First-principles data

## CuAu-ordered Al₀.₅In₀.₅As, uniaxial ε_[110] = +1.6%, ε_⊥ = 0
DFT (PBEsol) results
hole effective mass (harmonic mean over directions): 0.093 m_e
strain energy E_s: 1.838 meV per atom
uniaxial tensile stress (negative in compression): 1.473 GPa

## sodium chloride (space group No. 225), at the lattice parameters of NaBr
DFT (PBEsol) results
mean high-frequency relative permittivity: 2.421
n_∞ (orientational average): 1.556
signed birefringence (n_ε − n_ω): 0.000
experiment: unstrained NaCl (NaCl structure, Fm-3m): electronic permittivity = 2.25 (square of refractive index); unstrained NaCl (rock salt, Fm-3m): refractive index = 1.54 (at 2000 nm)

## ordered Ge₀.₅Si₂.₅N₄ (space group No. 6), uniaxially strained by +1% along [100]
PET-OMat-S (machine-learned potential) results
mean atomic volume: 11.0 Å³ per atom

## Ga1 Lu1 N3 Y1 (space group No. 156)
PET-OMAD-S (machine-learned potential) results
wavenumber of the lowest-lying optical phonon at the Brillouin zone centre (negative if imaginary): 76.03 cm-1

## α-SnO (space group P4/nmm)
rev-vdW-DF2 results
mean atomic volume: 17.9 Å³ per atom
experiment: volume = 18.13 Å³/atom (296 K, diffraction)

## ZrNbGe4 (space group F222)
DFT (PBEsol) results
E_f: -0.53 eV atom⁻¹

## Mo1 Re1 S1 Se3 (space group No. 156)
SCAN results
remark: doubtful: it includes the strain energy of another functional's geometry
E_f: -0.40 eV atom⁻¹

## C40 NbSi2 (space group P6422), -1.5% uniaxial strain along [1-100]
DFT (PBEsol) results
a-axis length: 4.718 Å
c-axis lattice parameter: 6.580 Å
density ρ: 5.803 g cm⁻³
⟨d_NN⟩: 2.569 Å
distance from niobium to the closest atom in its first coordination shell: 2.597 Å
largest Nb–ligand distance in the first coordination shell: 2.805 Å
experiment: unstrained NbSi2 (CrSi2 type (C40), P6222): a = 4.785, c = 6.576 Å (X-ray diffraction); unstrained NbSi2 (hexagonal, P6222): density = 5.6 g/cm³

## indium monosulfide (space group No. 194), at 2 GPa
GW (G0W0 from PBE) results
calculated smallest direct gap: 1.554 eV
experiment: InS (orthorhombic, Pnnm) at ambient pressure: smallest direct gap = 2.58 eV (single crystal, 10 K, optical absorption)

## Al2 In1 N3 (space group No. 164)
MACE-MPA-0 (machine-learned potential) results
mean atomic volume: 10.0 Å³ per atom

## Ge2 Nb1 O8 Y1 (space group No. 82)
DFT (PBEsol) results
remark: doubtful
hole effective mass (harmonic mean over directions): 1.555 m_e

## Ir1 Pt1 Si1 (space group No. 216)
MACE-MPA-0 (machine-learned potential) results
wavenumber of the lowest-lying optical phonon at the Brillouin zone centre (negative if imaginary): 177.4 cm-1